Calculated properties

Within hybrid DFT (HSE06), MgMn$_{5}$O$_{8}$ (space group I$\bar{4}$m2, no. 119) is found to have an ω$_{max}$(Γ) in HSE06 without LO-TO splitting of 684 1/cm, a HSE06 integrated intensity of the strongest infrared band of 5008 km/mol per formula unit, a total IR intensity per unit volume (HSE06) of 62.82 km/mol per Å³, a HSE06-calculated ratio of the strongest infrared line's strength to the summed strength of all lines of 52 % and a strongest IR-active phonon frequency from the HSE06 hybrid functional of 492 1/cm.

Ca$_{3}$Ga$_{2}$P$_{4}$ (space group C2/c, no. 15) was studied in hybrid DFT (HSE06), where its ω$_{max}$(Γ) in HSE06 without LO-TO splitting equals 380 1/cm, its HSE06 Raman efficiency of the most intense line between 150 and 450 cm⁻¹ equals 1072.3 10⁻⁹ per cm and steradian, its sum of HSE06 scattering efficiencies of all Raman peaks from 150 to 450 cm⁻¹ excluding longitudinal optical phonons equals 2587.4 10⁻⁹ per cm and steradian, its area of the most intense Raman band in the 150–450 cm⁻¹ range as a percentage of the full-spectrum area (HSE06) equals 35 % and its position of the strongest Raman peak between 150 and 450 cm⁻¹ (HSE06) equals 316 1/cm.

Within hybrid DFT (HSE06), gadolinium orthogallate (space group Pnma, no. 62) is found to have an ω$_{max}$(Γ) in HSE06 without LO-TO splitting of 685 1/cm, a HSE06 Raman efficiency of the most intense line above 50 cm⁻¹ of 19.3 10⁻⁹ per cm and steradian, a total Raman scattering efficiency above 50 cm⁻¹ (HSE06, LO modes excluded) of 146.7 10⁻⁹ per cm and steradian and an integrated intensity of the strongest Raman mode normalized to the total spectral area, calculated with HSE06 of 13 %.

Within hybrid DFT (HSE06), AgZn$_{2}$InSe$_{4}$ (space group I$\bar{4}$2m, no. 121) is found to have an ω$_{max}$(Γ) in HSE06 without LO-TO splitting of 221 1/cm, a HSE06 Raman efficiency of the most intense line between 150 and 450 cm⁻¹ of 782.1 10⁻⁹ per cm and steradian, a sum of HSE06 scattering efficiencies of all Raman peaks from 150 to 450 cm⁻¹ excluding longitudinal optical phonons of 1801.7 10⁻⁹ per cm and steradian and an area of the most intense Raman band in the 150–450 cm⁻¹ range as a percentage of the full-spectrum area (HSE06) of 34 %.

silicon(II) sulfide (space group Pnma, no. 62) was studied in HSE06+D3, where its ω$_{max}$(Γ) in HSE06 without LO-TO splitting equals 437 1/cm, its HSE06-calculated ratio of the strongest infrared line's strength to the summed strength of all lines equals 32 %, its HSE06 integrated intensity of the strongest infrared band equals 459 km/mol per formula unit and its total IR intensity per unit volume (HSE06) equals 36.74 km/mol per Å³.

Within hybrid DFT (HSE06), spinel manganese(II) chromite is found to have an ω$_{max}$(Γ) in HSE06 without LO-TO splitting of 693 1/cm, a HSE06 integrated intensity of the strongest infrared band of 2813 km/mol per formula unit, a total IR intensity per unit volume (HSE06) of 62.02 km/mol per Å³, a HSE06-calculated ratio of the strongest infrared line's strength to the summed strength of all lines of 61 % and a strongest IR-active phonon frequency from the HSE06 hybrid functional of 464 1/cm.

Within hybrid DFT (HSE06), CuNbO$_{3}$F (space group P$\bar{1}$, no. 2) is found to have an ω$_{max}$(Γ) in HSE06 without LO-TO splitting of 976 1/cm, a HSE06 integrated intensity of the strongest infrared band of 1001 km/mol per formula unit, a total IR intensity per unit volume (HSE06) of 77.59 km/mol per Å³ and a HSE06-calculated ratio of the strongest infrared line's strength to the summed strength of all lines of 17 %.

Within hybrid DFT (HSE06), Ba$_{3}$Fe$_{2}$O$_{6}$ (space group I4/mmm, no. 139) is found to have an ω$_{max}$(Γ) in HSE06 without LO-TO splitting of 619 1/cm.

Tl$_{4}$SiS$_{4}$ (space group Cc, no. 9) was studied in hybrid DFT (HSE06), where its ω$_{max}$(Γ) in HSE06 without LO-TO splitting equals 518 1/cm, its HSE06 Raman efficiency of the most intense line between 150 and 450 cm⁻¹ equals 381.1 10⁻⁹ per cm and steradian, its sum of HSE06 scattering efficiencies of all Raman peaks from 150 to 450 cm⁻¹ excluding longitudinal optical phonons equals 1144.2 10⁻⁹ per cm and steradian and its area of the most intense Raman band in the 150–450 cm⁻¹ range as a percentage of the full-spectrum area (HSE06) equals 8 %.

Within hybrid DFT (HSE06), SrCuO$_{2}$(O$_{2}$) (space group P$\bar{1}$, no. 2) is found to have an ω$_{max}$(Γ) in HSE06 without LO-TO splitting of 1272 1/cm, a HSE06 integrated intensity of the strongest infrared band of 574 km/mol per formula unit, a total IR intensity per unit volume (HSE06) of 21.82 km/mol per Å³, a HSE06-calculated ratio of the strongest infrared line's strength to the summed strength of all lines of 32 % and a strongest IR-active phonon frequency from the HSE06 hybrid functional of 672 1/cm.

Within hybrid DFT (HSE06), Cu$_{2}$CoSiO$_{5}$ (space group C2/m, no. 12) is found to have an ω$_{max}$(Γ) in HSE06 without LO-TO splitting of 968 1/cm, a HSE06 integrated intensity of the strongest infrared band of 891 km/mol per formula unit, a total IR intensity per unit volume (HSE06) of 50.60 km/mol per Å³ and a HSE06-calculated ratio of the strongest infrared line's strength to the summed strength of all lines of 17 %.

InGa7As8 (space group F-43m) was studied in hybrid DFT (HSE06), where its ω$_{max}$(Γ) in HSE06 without LO-TO splitting equals 261 1/cm, its HSE06 integrated intensity of the strongest infrared band equals 3002 km/mol per formula unit, its total IR intensity per unit volume (HSE06) equals 8.44 km/mol per Å³, its HSE06-calculated ratio of the strongest infrared line's strength to the summed strength of all lines equals 94 % and its strongest IR-active phonon frequency from the HSE06 hybrid functional equals 261 1/cm.

Zn$_{5}$Se$_{4}$S (space group R3m, no. 160) was studied in hybrid DFT (HSE06), where its ω$_{max}$(Γ) in HSE06 without LO-TO splitting equals 316 1/cm, its HSE06 integrated intensity of the strongest infrared band equals 514 km/mol per formula unit, its total IR intensity per unit volume (HSE06) equals 9.04 km/mol per Å³, its HSE06-calculated ratio of the strongest infrared line's strength to the summed strength of all lines equals 25 % and its strongest IR-active phonon frequency from the HSE06 hybrid functional equals 207 1/cm.

α-nitrate of potash was studied in HSE06+D3, where its ω$_{max}$(Γ) in HSE06 without LO-TO splitting equals 1544 1/cm, its HSE06-calculated ratio of the strongest infrared line's strength to the summed strength of all lines equals 44 %, its HSE06 integrated intensity of the strongest infrared band equals 776 km/mol per formula unit, its total IR intensity per unit volume (HSE06) equals 22.68 km/mol per Å³ and its strongest IR-active phonon frequency from the HSE06 hybrid functional equals 1473 1/cm.

Within hybrid DFT (HSE06), ErBiO$_{3}$ (space group R3c, no. 161) is found to have an ω$_{max}$(Γ) in HSE06 without LO-TO splitting of 644 1/cm, a HSE06 integrated intensity of the strongest infrared band of 1097 km/mol per formula unit, a total IR intensity per unit volume (HSE06) of 54.18 km/mol per Å³ and a HSE06-calculated ratio of the strongest infrared line's strength to the summed strength of all lines of 25 %.

Cu2MoO5 (space group C2/m) was studied in hybrid DFT (HSE06), where its ω$_{max}$(Γ) in HSE06 without LO-TO splitting equals 982 1/cm, its HSE06 integrated intensity of the strongest infrared band equals 1331 km/mol per formula unit, its total IR intensity per unit volume (HSE06) equals 50.67 km/mol per Å³ and its HSE06-calculated ratio of the strongest infrared line's strength to the summed strength of all lines equals 24 %.

LaSc$_{3}$S$_{6}$ (space group P2$_{1}$/m, no. 11) was studied in hybrid DFT (HSE06), where its ω$_{max}$(Γ) in HSE06 without LO-TO splitting equals 370 1/cm, its HSE06 integrated intensity of the strongest infrared band equals 843 km/mol per formula unit, its total IR intensity per unit volume (HSE06) equals 33.46 km/mol per Å³ and its HSE06-calculated ratio of the strongest infrared line's strength to the summed strength of all lines equals 12 %.

LiSnCl3 (space group R3c) was studied in hybrid DFT (HSE06), where its ω$_{max}$(Γ) in HSE06 without LO-TO splitting equals 291 1/cm, its HSE06 integrated intensity of the strongest infrared band equals 334 km/mol per formula unit, its total IR intensity per unit volume (HSE06) equals 9.95 km/mol per Å³, its HSE06-calculated ratio of the strongest infrared line's strength to the summed strength of all lines equals 25 % and its strongest IR-active phonon frequency from the HSE06 hybrid functional equals 185 1/cm.

Within hybrid DFT (HSE06), delafossite silver aluminium oxide (space group R$\bar{3}$m, no. 166) is found to have an ω$_{max}$(Γ) in HSE06 without LO-TO splitting of 716 1/cm, a HSE06 Raman efficiency of the most intense line above 50 cm⁻¹ of 234.4 10⁻⁹ per cm and steradian, a total Raman scattering efficiency above 50 cm⁻¹ (HSE06, LO modes excluded) of 251.6 10⁻⁹ per cm and steradian, an integrated intensity of the strongest Raman mode normalized to the total spectral area, calculated with HSE06 of 93 % and a HSE06 Raman shift of the most intense line of 716 1/cm. In experiments on it, the highest zone-centre phonon is 711 cm⁻¹ (3-layer polytype, powder, Raman).

LiLa$_{4}$GaO$_{8}$ (space group Cmmm, no. 65) was studied in hybrid DFT (HSE06), where its ω$_{max}$(Γ) in HSE06 without LO-TO splitting equals 716 1/cm.

Within hybrid DFT (HSE06), Dy$_{3}$CrO$_{6}$ (space group R$\bar{3}$, no. 148) is found to have an ω$_{max}$(Γ) in HSE06 without LO-TO splitting of 644 1/cm, a HSE06 integrated intensity of the strongest infrared band of 1660 km/mol per formula unit, a total IR intensity per unit volume (HSE06) of 58.01 km/mol per Å³ and a HSE06-calculated ratio of the strongest infrared line's strength to the summed strength of all lines of 21 %.

Within hybrid DFT (HSE06), Sr$_{2}$CuO$_{2}$Br (space group R$\bar{3}$m, no. 166) is found to have an ω$_{max}$(Γ) in HSE06 without LO-TO splitting of 636 1/cm, a HSE06 Raman efficiency of the most intense line above 50 cm⁻¹ of 54.7 10⁻⁹ per cm and steradian, a total Raman scattering efficiency above 50 cm⁻¹ (HSE06, LO modes excluded) of 67.9 10⁻⁹ per cm and steradian, an integrated intensity of the strongest Raman mode normalized to the total spectral area, calculated with HSE06 of 81 % and a HSE06 Raman shift of the most intense line of 306 1/cm.

Within hybrid DFT (HSE06), Cu$_{3}$AsTe$_{4}$ (space group I$\bar{4}$2m, no. 121) is found to have an ω$_{max}$(Γ) in HSE06 without LO-TO splitting of 220 1/cm.

Within hybrid DFT (HSE06), Tl$_{3}$P$_{11}$ (space group Pbcn, no. 60) (window: 150 450) is found to have an ω$_{max}$(Γ) in HSE06 without LO-TO splitting of 458 1/cm.